DFT results

## ZnBeTe2 (I-42d)
the study of doping limits (r2SCAN+rVV10, against HSE06's band edges) results
p-type Fermi level limit above Ev: -0.74 eV
n-type doping limit (E_CBM − EF): 0.91 eV

## Ba3Lu2O6 (I4/mmm)
DFT (r2SCAN) results
high-frequency dielectric constant ε∞ (r2SCAN): 3.92

## orthorhombic PdS2 (Pbca)
r2SCAN+rVV10 results
computed energy gap: 0.08 eV
lab value: band gap = 0.7 eV

## monoclinic Ca4IrO32V8Zr3 (C2)
hybrid DFT (HSE06) results
computed energy gap: 1.90 eV

## Dy2Cd3 (Cmcm)
DFT (r2SCAN) results
mean energy for a set of vacant lattice sites: 1.28 eV

## orthorhombic gadolinium yttrium oxide (Gd5Y3O12) (I2_12_12_1), (001) face
the study of adsorption in HSE06+D4 (starting from r2SCAN's structures) results
OH adsorption energy (HSE06+D4): -1.60 eV

## monoclinic barium zinc oxide (Ba2ZnO3) (C2/c), H in an interstitial position
the study of a defect (r2SCAN, against HSE06's band edges) results
energy of formation of the defect with the Fermi energy at the gap centre, in the growth limit that favours it: 0.84 eV

## monoclinic niobium selenide (Nb2Se) (C2/m), (001) face
DFT (PBEsol) results
γ_surf: 0.80 J m-2

## rhombohedral As4S3 (R-3m)
r2SCAN+D4 results
total magnetic moment per atom: 0.00 μB/atom

## monoclinic N40PbSi29 (Pm)
hybrid DFT (HSE06) results
computed electronic band gap Eg with SOC included: 4.21 eV

## orthorhombic scandium rhodium silicide (ScRh4Si2) (Pnma)
DFT (r2SCAN) results
volume per atom: 14.1 Å^3/atom

## monoclinic AlB2O6Sb (C2)
hybrid DFT (HSE06) results
formation enthalpy: -2.37 eV atom⁻¹

## AgIn5S8 (Pmma)
DFT (r2SCAN) results
total magnetic moment per atom: 0.00 μB/atom

## triclinic Pt-Au compound Pt2Au13(11-3) surface (P-1)
DFT (r2SCAN) results
γ_surf: 1.00 J m-2

## MnFe3Si8 (P4/mmm)
DFT (r2SCAN) results
remark: the magnetic order is undecided
total magnetic moment per atom: 0.10 μB/atom

## kagome-staircase Mn3O8V2
DFT (r2SCAN) results
shear modulus G: 50 GPa
modulus of elasticity: 131 GPa

## tetragonal Sc-Mn-Ga compound ScMn2Ga5 (I4/mmm)
DFT (r2SCAN) results
shear modulus G: 64 GPa
modulus of elasticity: 154 GPa

## L12 CrNi3 (Pm-3m)
DFT (r2SCAN) results
density: 8.62 g/cc
energy relative to competing phases: 22 meV per atom
cohesive energy (E_coh): 4.34 eV atom⁻¹
density of states at the Fermi energy: 1.03 per eV per atom

## Ca2CuAg (Amm2)
r2SCAN+rVV10 results
formation enthalpy: -0.16 eV atom⁻¹

## cubic S3TeZn4 (P-43m)
r2SCAN+rVV10 results
density: 4.71 g/cc
energy relative to competing phases: 54 meV per atom
cohesive energy (E_coh): 3.12 eV atom⁻¹

## trigonal As4GeTe7(0001) surface (P-3m1)
HSE06, as a correction to r2SCAN+rVV10 results
ionisation energy (IE) of the most stable crystal face calculated with HSE06: 4.69 eV
electron affinity (EA) from the HSE06 hybrid functional: 4.29 eV

## orthorhombic Cu4SSe5 (Pmmn)
DFT (r2SCAN) results
total magnetic moment per atom: 0.00 μB/atom

## tetragonal calcium cadmium zinc selenide (Ca2CdZn2Se5) (I-4m2), (118) face
r2SCAN+rVV10 results
γ_surf: 0.53 J m-2

## monoclinic La-Pt-In compound La3Pt4In7 (C2/m)
r2SCAN+rVV10 results
formation enthalpy: -0.88 eV atom⁻¹